{"compound": "NbWS2Te2", "space_group": "P-6m2", "method": "DFT-r2SCAN", "remark": "doubtful: it includes the strain energy of another functional's geometry", "formation energy from the elements [eV/atom]": -0.61}
{"compound": "NbAs", "space_group": "I4_1md", "method": "MACE-MPA-0+D3(BJ) (machine-learned potential)", "c44 [GPa]": 104.1, "ν_VRH": 0.303, "aggregate compressional wave velocity V_P [km/s]": 6.787, "transverse sound velocity v_t of the polycrystalline aggregate [km/s]": 3.606, "elastic Debye temperature θ_D [K]": 467.2, "experiment": "Debye temperature = 450 K (Weyl semimetal phase, single crystal, calorimetric, thermal relaxation calorimetry)"}
{"compound": "ZrWS4", "space_group": "P-6m2", "system": "+2% biaxial strain in the (0001) plane", "method": "PBE+D3(BJ)", "atomic volume [Å³/atom]": 19.9}
{"compound": "Hf3VS8", "space_group": "P-3m1", "system": "-2% biaxial strain in the (0001) plane", "method": "LDA+U", "largest local spin magnetic moment μ_spin [Bohr magnetons]": 1.636}
{"compound": "Sr3PdMnO6", "space_group": "R-3c", "method": "DFT-r2SCAN", "largest local spin magnetic moment μ_spin [Bohr magnetons]": 4.480}
{"compound": "AlIn4P5", "space_group": "I-4", "method": "DFT-HSE06", "calculated electronic band gap [eV]": 1.72, "experiment": "Al0.2In0.8P (P63mc): band gap = 1.8 eV (nanostructure, 300 K, broad cathodoluminescence peak assigned to the shell)"}
{"compound": "Al2NiRh", "space_group": "P4/mmm", "system": "uniaxial strain ε = -1.2% along [001]", "method": "PW91", "calculated electronic band gap [eV]": 0.00}
{"compound": "Ni2Pd3IrFe2", "space_group": "Pmmm", "method": "MACE-MPA-0 (machine-learned potential)", "formation energy from the elements [eV/atom]": -0.03}
{"compound": "Cd3S2Se", "space_group": "P-3m1", "system": "(10-10)-plane biaxial strain: +1%", "method": "PBEsol+SOC", "remark": "doubtful: it includes the strain energy of another functional's geometry", "strain-induced change in total energy [meV per atom]": 1.996}
{"compound": "Cd2PI", "space_group": "P3m1", "method": "HSE06@PBE", "calculated lowest direct bandgap [eV]": 0.807}
{"compound": "LiH2N", "space_group": "I-4", "method": "vdW-DF-C09", "formation energy from the elements [eV/atom]": -0.67, "experiment": "formation enthalpy = -179.5 kJ/mol, or -0.4651 eV/atom (single crystal, 298 K)"}
{"compound": "HfTiO4", "space_group": "F-43m", "system": "(001)-plane biaxial strain: -0.5%", "method": "DFT-r2SCAN", "strain-induced change in total energy [meV per atom]": 0.241, "average in-plane normal stress (+ tensile, − compressive) [GPa]": -0.295}
{"compound": "ScAlN2", "space_group": "P3m1", "system": "at 20 GPa", "method": "DFT-PBE", "ε(0)": 42.7}
{"compound": "Rb2Zr2O5", "space_group": "P4/mmm", "method": "SevenNet-l3i5 (machine-learned potential)", "Hill shear modulus [GPa]": 36.39, "Hill-averaged Young's modulus [GPa]": 95.78, "c11 [GPa]": 156.7, "c12 [GPa]": 129.3, "c13 [GPa]": 42.25, "c33 [GPa]": 102.4}
{"compound": "TaScBa2O6", "space_group": "Pmm2", "system": "uniaxial strain ε = +1.5% along [100]", "method": "DFT-PBEsol", "atomic volume [Å³/atom]": 13.9}
{"compound": "delafossite TaAgN2", "system": "+2% biaxial (0001) strain at constant perpendicular cell length", "method": "DFT-r2SCAN", "direction-averaged hole mass m_h (harmonic mean) [m₀]": 0.346, "strain-induced change in total energy [meV per atom]": 14.37, "average in-plane normal stress (+ tensile, − compressive) [GPa]": 8.510}
{"compound": "VHfN2", "space_group": "P-6m2", "method": "DFT-PBE", "atomic volume [Å³/atom]": 10.2}
{"compound": "Au6Cs4S5", "space_group": "P31m", "method": "PBEsol+D3(BJ)", "remark": "doubtful: it relaxed to a cell whose proportions differ from the given one's by over 8%", "atomic volume [Å³/atom]": 27.2, "experiment": "volume = 32.04 Å³/atom (diffraction)"}
{"compound": "Ga3AlN4", "space_group": "P3m1", "method": "GLLB-SC", "m_e* [m₀]": 0.24}
{"compound": "Cr3LiO8", "space_group": "Pnnm", "system": "+2% [001] uniaxial strain, lateral dimensions fixed", "method": "DFT-r2SCAN", "remark": "not the ground state", "net magnetic moment μ [μB per atom]": 0.25}
{"compound": "SrC2-II", "space_group": "C2/c", "system": "uniaxial strain ε = -3% along [001]", "method": "rSCAN", "calculated lowest direct bandgap [eV]": 2.943}
{"compound": "TaVO5", "space_group": "P2/m", "method": "DFT-PBEsol", "remark": "doubtful", "m_e* [m₀]": 1.51}
{"compound": "M'-TaYO4", "space_group": "P2/c", "method": "DFT-PBE", "atomic volume [Å³/atom]": 12.6, "experiment": "volume = 12.25 Å³/atom (diffraction)"}
{"compound": "Rh3YC", "space_group": "Pm-3m", "system": "uniaxial strain ε = +1.5% along [111]", "method": "DFT-PBE", "lowest optical-branch frequency at the BZ center (negative for an imaginary mode) [cm-1]": 103.0}
{"compound": "HgZnS2", "space_group": "P4/mmm", "method": "DFT-PBE", "bulk modulus B_0 [GPa]": 75}
{"compound": "Co3RhFe4", "space_group": "P4/mmm", "system": "under an applied pressure of 6 GPa", "method": "DFT-PBEsol", "atomic volume [Å³/atom]": 11.2}
{"compound": "SnZrSe4", "system": "2D sheet, uniaxially strained by +1% along a shortest lattice vector", "method": "WC", "work function φ [eV]": 5.97}
{"compound": "Sn2STe", "space_group": "R-3m", "method": "DFT (LDA)", "bulk modulus B_0 [GPa]": 56}
{"compound": "TaSF2", "space_group": "P4/mmm", "method": "DFT-PBEsol", "bulk modulus B_0 [GPa]": 118}
{"compound": "α-Ga2O3", "system": "uniaxial strain ε = +1.5% along [1-100]", "method": "DFT-PBEsol", "m_e* [m₀]": 0.22, "experiment": "Ga2O3 (alpha (corundum, rhombohedral), R-3c): electron mass = 0.297 m_e (film, in the basal plane, infrared ellipsometry)"}
{"compound": "NaCl-type SnS", "method": "DFT-PBE", "bulk modulus B_0 [GPa]": 55, "experiment": "SnS (Pnma): bulk modulus = 36.6 GPa (synchrotron powder XRD under pressure)"}
{"compound": "Ru2NbTi", "space_group": "Pmma", "method": "PBE+D2", "D(E) averaged from about 0.2 eV below to about 0.2 eV above E_F [states/eV per atom]": 0.661}